- monoclinic CoNiAl2 in P21: EAM (force field) lowest optical phonon frequency at Γ (imaginary shown as negative) 127.4 1/cm
- Be4TeO7 in F-43m, neutral Te vacancy, 48-atom cell: DFT-PBEsol largest on-site spin moment 0.693 μB
- GeSb2Se2Te2 in R-3m, P substituting for Se, 1 in 8: DFT-PBEsol N(E) within ~0.4 eV of EF 0.331 states/eV per atom
- monoclinic magnesium metasilicate(100) surface in C2/m, t_film = 6.3 Å: DFT-PBEsol conduction band minimum below the vacuum level 3.01 eV
- tetragonal CdTeMoO6 in P-421m, ultrathin sheet, 2-layer stack: PBE+D3(BJ) cleaving energy 0.53 J m⁻²
- monoclinic ordered W0.5Mo0.5Te2 in Cm, ultrathin sheet, layer number N = 1: rev-vdW-DF2 E_vac − E_VBM 4.77 eV
- Pb2SnSe3 in I4/mmm, (100) surface, 6.4 Å film: DFT (r2SCAN) surface energy γ 0.53 J m⁻²
- monoclinic PtSSe in P21/m, ultrathin sheet, 3-layer stack: PBE+D3(BJ) E_vac − E_VBM 4.98 eV
- trigonal Cu2AlGaO4 in P-3m1: DFT (LDA) calculated largest eigenvalue gap in the neighborhood of the Fermi level 1.407 eV, calculated occupied-unoccupied gap 1.407 eV; vs experiment: CuAl0.5Ga0.5O2 (alloy, R-3m): band gap 2.84 eV (optical absorption)
- wurtzite zinc telluride(10-10) surface in P63mc, t_film = 3.7 Å: SevenNet-0 (machine-learned potential) surface energy γ 0.14 J m⁻²; vs experiment: ZnTe (F-43m): surface energy 0.56 J/m² ((110) face, fracture energy, fracture experiments)
- tetragonal rutile tin dioxide, neutral interstitial H, oxygen-rich, 24 atoms/cell: MACE-MPA-0+D3(BJ) (machine-learned potential) E_form 0.05 eV
- cubic magnesium phosphide(111) surface in Pn-3m, t_film = 13.8 Å: DFT (r2SCAN) conduction band minimum below the vacuum level 2.61 eV
- trigonal InGaAl4P6 in P3m1: GW (G₀W₀@PBE) calculated bandgap energy 1.82 eV
- SiGe in Pm, neutral Ge vacancy (site 3 of 4), 32-atom cell, Ge-rich: PET-OMat-S (machine-learned potential) E_form 2.91 eV
- orthorhombic ordered Ta0.5Nb0.5N in Imm2: hybrid DFT (HSE06) calculated Eg^dir 1.162 eV
- tetragonal cesium lead iodide in I4/mcm, S-for-I substitution (4-fold site), doped with 8.33% sulfur: DFT (LDA) calculated largest eigenvalue gap in the neighborhood of the Fermi level 1.151 eV, calculated occupied-unoccupied gap 0.000 eV
- β-germanium nitride in P63/m, neutral interstitial H, germanium-rich, 28 atoms/cell: SevenNet-l3i5 (machine-learned potential) E_form 0.71 eV
- rhombohedral tungsten ditelluride in R3m, ultrathin sheet, 2-layer stack: DFT-PBE (remark: doubtful) E_vac − E_VBM 4.68 eV
- rhombohedral bismuth selenide: MACE-MPA-0+D3(BJ) (machine-learned potential) average volume per atom 28.3 Å3/atom; vs experiment: volume 28.38 Å³/atom (diffraction)
- trigonal WMo3Se2Te6 in P3m1: PBE+rVV10L calculated largest eigenvalue gap in the neighborhood of the Fermi level 0.239 eV, calculated occupied-unoccupied gap 0.239 eV
- monoclinic Ga3Al3As5P in Cm: DFT-PBEsol conduction-band effective mass 0.08 m_0
- CdZnS2 in R3m, Cu substituting for Zn, 1 in 7: revPBE (remark: doubtful: the moment doesn't fit the electron count, so bands are partly filled on this k-mesh) total spin magnetic moment of the cell 0.851 μB, largest on-site spin moment 0.261 μB
- In2GaAs3 in P3m1: DFT (r2SCAN) average volume per atom 26.6 Å3/atom
- orthorhombic sodium nitrite(100) surface in Imm2, t_film = 3.5 Å: DFT (r2SCAN) conduction band minimum below the vacuum level 2.83 eV